1. tetragonal Cr4 W5 [I4/mmm, No. 139]: SevenNet-0 (machine-learned potential) bulk modulus B 254 GPa
2. AlB2-type CrB2: DFT (LDA) net spin moment 0.00 Bohr magnetons per atom
3. Pb2Cr3As2O2 [I-4m2], -2% biaxial strain in the (001) plane: hybrid DFT (HSE06) (remark: doubtful) average DOS within approximately ±0.2 eV of the Fermi level 0.259 states/eV per atom, spin polarization near E_F 40.51 %, maximum local spin moment 3.647 μ_B, E_strain 5.002 meV per atom, avg. in-plane stress (+ = tension) -2.503 GPa
4. tetragonal Au2 K1 P1 [I-42d, No. 122], (001) in-plane biaxial strain of -0.75%: vdW-DF-C09 computed band gap 0.89 eV
5. tetragonal Au1 Ru1 Ti4 [P4/mmm, No. 123], under uniaxial strain of +3.6% in the [001] direction: DFT-PBEsol spectral reflectance at 589 nm 60.24 %, refractive index n (λ = 589 nm) 3.707, extinction coefficient at 589 nm 3.891, refractive index n (λ = 193 nm) 1.136, extinction coefficient at 193 nm 2.391
6. tetragonal Al1 Co4 Ti5 [P4/mmm, No. 123], (110) in-plane biaxial strain of -1%: WC maximum local spin moment 0.566 μ_B
7. rhombohedral Al4 In1 N2 P3 [R3m, No. 160], (0001) in-plane biaxial strain of +2%: hybrid DFT (HSE06) a 3.714 Å, unit-cell edge length c 44.34 Å, ρ_calc 3.232 g/cm^3, average nearest-neighbor distance ⟨d_NN⟩ 2.122 Å, distance from phosphorus to the closest atom in its first coordination shell 2.313 Å, maximum distance from P to its first-shell neighbors 2.535 Å
8. Y4Pd3Pt [P4/mmm]: hybrid DFT (HSE06) average DOS within approximately ±0.2 eV of the Fermi level 0.397 states/eV per atom
9. V6CrGe [Pm-3]: MACE-MPA-0 (machine-learned potential) polycrystalline shear modulus in the Voigt-Reuss-Hill approximation 71.06 GPa, polycrystalline Young's modulus (Hill) 183.1 GPa, C11 260.2 GPa, C12 85.89 GPa, C44 61.97 GPa, Poisson's ratio ν_H in the Hill approximation 0.288
10. monoclinic As1 In8 N2 P3 Sb2 [C2, No. 5]: DFT-PBEsol volume 24.6 Å³ per atom
11. NbV4Rh [F-43m], -3% uniaxial strain along [001]: hybrid DFT (HSE06) volume 13.9 Å³ per atom
12. hexagonal K1 P1 Zn1 [P-6m2, No. 187], cell parameters taken from RbZnP: PET-MAD-S 1.6 (machine-learned potential) C44 11.07 GPa, Poisson's ratio ν_H in the Hill approximation 0.205, isotropic aggregate V_P 4.689 km/s, speed of sound (shear waves, polycrystal) 2.855 km/s, Debye temperature from elastic constants 317.5 K
13. tetragonal Ag5 Zn2 [I4/mmm, No. 139]: MACE-MPA-0 (machine-learned potential) lowest zone-center optical phonon frequency (negative if imaginary) 43.26 cm⁻¹
14. tetragonal Ba1 Bi2 Zn2 [I4/mmm, No. 139]: MACE-MPA-0 (machine-learned potential) polycrystalline shear modulus in the Voigt-Reuss-Hill approximation 10.92 GPa, polycrystalline Young's modulus (Hill) 29.88 GPa, C11 42.85 GPa, C12 33.10 GPa, C13 33.72 GPa, C33 56.28 GPa
15. MgLa2Zn3 [P4/mmm]: SevenNet-0 (machine-learned potential) lowest zone-center optical phonon frequency (negative if imaginary) 52.94 cm⁻¹
16. cubic B1 C3 Hf4 [Pm-3m, No. 221]: PET-MAD-S 1.6 (machine-learned potential) (remark: without LO-TO splitting) ω_max(Γ) 572 cm⁻¹
17. monoclinic Te8 Ti5 [C2/m, No. 12]: AM05 E_form -0.75 eV atom⁻¹
18. ScPdSn [P-62m], -2% uniaxial strain along [0001]: AM05 average DOS within approximately ±0.2 eV of the Fermi level 0.408 states/eV per atom
19. AgCu4NiSn2 [Pmm2]: MACE-MPA-0 (machine-learned potential) bulk modulus B 100 GPa
20. tetragonal B2 Nb3 [P4/mbm, No. 127], under uniaxial strain of +1% in the [110] direction: PET-MAD-S 1.6 (machine-learned potential) volume 12.8 Å³ per atom
21. monoclinic Cd1 S1 Sn1 Te1 [P2_1/m, No. 11], cell parameters taken from PbSnSTe: DFT-PBEsol average nearest-neighbor distance ⟨d_NN⟩ 2.873 Å, average distance from the Cd site to its 6 nearest neighbors 2.967 Å
22. orthorhombic As1 Ga6 N3 P2 [Pmm2, No. 25]: MACE-MPA-0 (machine-learned potential) (remark: without LO-TO splitting) ω_max(Γ) 416 cm⁻¹
23. cubic O1 Pb1 [Fm-3m, No. 225]: optPBE-vdW bulk modulus B 88 GPa; vs experiment: O1 Pb1 (phase not stated): bulk modulus = 23.1 GPa
24. In2GaAl2Sb5 [I-4m2]: DFT (r2SCAN) a 4.476 Å, unit-cell edge length c 31.53 Å, ρ_calc 5.058 g/cm^3, average nearest-neighbor distance ⟨d_NN⟩ 2.724 Å
25. tetragonal Au2 Ni1 Pd4 Pt1 [I4/mmm, No. 139]: DFT (r2SCAN) average DOS within approximately ±0.2 eV of the Fermi level 0.916 states/eV per atom, spin polarization near E_F -42.79 %, maximum local spin moment 1.127 μ_B
26. hexagonal Ga2 Ni2 Pb1 [P6_3/mmc, No. 194]: r2SCAN+rVV10 E_form -0.12 eV atom⁻¹
27. monoclinic Ga1 Nb1 O4 [C2/m, No. 12], under uniaxial strain of -0.75% in the [100] direction: DFT (r2SCAN) (remark: doubtful) harmonic average of the effective mass of holes over crystal directions 2.292 m0
28. trigonal N1 Sc2 Ti6 [P-3m1, No. 164]: PET-OMAD-S (machine-learned potential) E_form -0.42 eV atom⁻¹
29. tetragonal Ga1 Pt4 Sn1 Y4 [P4/mnc, No. 128]: DFT (r2SCAN) volume 21.6 Å³ per atom
30. trigonal Hg3 Mn3 S4 Te2 [P3m1, No. 156]: DFT-PBEsol volume 25.7 Å³ per atom
31. monoclinic Li2 S4 Sn1 Zn1 [Pc, No. 7]: r2SCAN+rVV10 E_form -1.10 eV atom⁻¹
32. cubic Na3SbSe4, at a pressure of 3 GPa: DFT-PBEsol volume 22.8 Å³ per atom; vs experiment: Na3SbSe4 (I-43m) at ambient pressure: volume = 26.38 Å³/atom (diffraction)